DFT results

Compound; Space group; Case; Functional; Result; expt.
tetragonal Cl5Cs2IMnTl; P4/mmm, tetragonal; -; r²SCAN+rVV10; formation energy -1.67 eV per atom; -
rhombohedral GeNaNbO6Sr; R3, rhombohedral; -; AFQMC on the volume (with the RPA's size correction); "volume by AFQMC 11.44 Å³ per atom; correction by AFQMC to the volume -0.2 %; bulk modulus by AFQMC 197 GPa"; -
rhombohedral Cr3Se2Te; R-3m, rhombohedral; -; PBEsol+DMFT at 600 K with a fixed double counting; "magnetic ions' share of the states at the poorer edge of the gap by DMFT, taken as 0 if there is no gap or a wide band sets it 0.00 %; mean lasting moment of the Cr atoms by DMFT 4.04 μB"; -
hexagonal Co3Mn; P6_3/mmc, hexagonal; -; PBEsol; volume 10.2 Å³ per atom; -
orthorhombic GaPd; Pnma, orthorhombic; no spin; r²SCAN; volume 15.7 Å³ per atom; GaPd (P213): volume = 14.68 Å³/atom (295 K, diffraction)
rhombohedral Cr2Se3; R-3c, rhombohedral; -; r²SCAN+rVV10; calculated band gap 0.17 eV; -
CsSr4YAs4; Cc; -; r²SCAN; magnetic moment 0.00 μB per atom; -
Ru2FeSn; Fm-3m; -; r²SCAN; magnetic moment 1.09 μB per atom; saturation moment per atom = 0.825 μB (Heusler, 77 K, in a field of 7 kOe)